crystal  space group  case  observed  theory  result
NbTaCSi  #25  constrained to the NbWCSi lattice  -  PBEsol  density of states within about 0.2 eV of the Fermi level 0.457 states/eV per atom; mean Fermi velocity 2.842 10⁵ m/s
L11 CuPt  #166  constrained to the RhPt lattice  -  LAK  density of states within about 0.2 eV of the Fermi level 0.413 states/eV per atom; mean Fermi velocity 7.895 10⁵ m/s
Mn3Se2  P4mm  +6.75% shear strain between [100] and [001]  -  PBEsol  density of states within about 0.2 eV of the Fermi level 0.777 states/eV per atom; spin polarisation near the Fermi level -27.61 %; largest spin moment on one atom 2.513 μB; energy relative to the unstrained cell 8.851 meV/atom; shear stress 2.737 GPa
PtPd2NiSi4  #6  (001)-plane biaxial strain: -2%  -  PBE  density of states within about 0.2 eV of the Fermi level 0.328 states/eV per atom; energy relative to the unstrained cell 8.467 meV/atom; mean in-plane stress, positive in tension -4.546 GPa
Zr3BC2  I4/mmm  at 16 GPa  -  PBE  density of states within about 0.2 eV of the Fermi level 0.264 states/eV per atom
HfTiGe2Si2  #22  -  -  r2SCAN  density of states within about 0.2 eV of the Fermi level 0.317 states/eV per atom
B2 YMg  #221  -  -  r2SCAN  density of states within about 0.2 eV of the Fermi level 1.119 states/eV per atom; mean Fermi velocity 3.444 10⁵ m/s
alpha-MoB2  P6/mmm  -  -  PBE  density of states within about 0.2 eV of the Fermi level 0.502 states/eV per atom; mean Fermi velocity 6.344 10⁵ m/s; Drude plasma energy (mean over directions) 8.093 eV; Drude plasma energy (in the basal plane) 7.791 eV; Drude plasma energy (along c) 8.666 eV; resistivity times mean free path, ρλ (mean over directions) 5.262 10⁻¹⁶ Ω m²
Mn2Ni4CdGa  #166  -  -  vdW-DF-cx  density of states within about 0.2 eV of the Fermi level 0.741 states/eV per atom; spin polarisation near the Fermi level -36.76 %; largest spin moment on one atom 3.431 μB
TiAlAs  Fdd2  +3.6% biaxial strain in the (001) plane  -  r2SCAN  density of states within about 0.2 eV of the Fermi level 0.351 states/eV per atom; energy relative to the unstrained cell 38.15 meV/atom; mean in-plane stress, positive in tension 10.14 GPa
CuF2  P42/mnm  -  CuF2 (P21/c): ordered moment 0.75 μB (for Cu, at 1.9 K, by neutron diffraction, on a powder)  PBE  density of states within about 0.2 eV of the Fermi level 0.780 states/eV per atom; largest spin moment on one atom 0.586 μB
SnGe  #119  (110)-plane biaxial strain: +0.5%  -  PBEsol  density of states within about 0.2 eV of the Fermi level 0.459 states/eV per atom; mean Fermi velocity 12.09 10⁵ m/s
WSnS3Se  #156  (0001)-plane biaxial strain: -2%  -  vdW-DF-C09  density of states within about 0.2 eV of the Fermi level 0.321 states/eV per atom
TaMoS4  #187  pressure: 3 GPa  -  LDA  density of states within about 0.2 eV of the Fermi level 0.398 states/eV per atom
RhPtO4  #65  -  -  vdW-DF  density of states within about 0.2 eV of the Fermi level 0.779 states/eV per atom
SrAl2PbO6  #123  pressure: 6 GPa  -  LAK  density of states within about 0.2 eV of the Fermi level 0.429 states/eV per atom
SnWSeTe3  #156  -  -  r2SCAN+rVV10  density of states within about 0.2 eV of the Fermi level 0.364 states/eV per atom
IrCoAl2  #123  under uniaxial strain of -1% in the [110] direction  -  PBEsol  density of states within about 0.2 eV of the Fermi level 0.323 states/eV per atom; mean Fermi velocity 3.818 10⁵ m/s; spin polarisation near the Fermi level 14.85 %; largest spin moment on one atom 0.221 μB; energy relative to the unstrained cell 1.406 meV/atom; uniaxial stress, positive in tension -3.431 GPa
NiFe2  #225  -  -  PBE  density of states within about 0.2 eV of the Fermi level 1.146 states/eV per atom; mean Fermi velocity 2.578 10⁵ m/s; spin polarisation near the Fermi level -76.10 %; largest spin moment on one atom 2.811 μB
Cr4GaAlC2  #187  -  -  PBE  density of states within about 0.2 eV of the Fermi level 0.793 states/eV per atom
Ru3Co  Pmm2  on the lattice of Ru3Pt  -  LDA  density of states within about 0.2 eV of the Fermi level 1.207 states/eV per atom; mean Fermi velocity 3.227 10⁵ m/s; spin polarisation near the Fermi level 3.37 %; largest spin moment on one atom 0.383 μB
ZrTiSi2  #31  (001)-plane biaxial strain: +0.5%  -  RPBE  density of states within about 0.2 eV of the Fermi level 0.298 states/eV per atom
Ta2Nb2CN3  P4/mmm  -  -  LDA (VWN)  density of states within about 0.2 eV of the Fermi level 0.477 states/eV per atom
In3GaSe4  #65  -  -  r2SCAN  density of states within about 0.2 eV of the Fermi level 0.352 states/eV per atom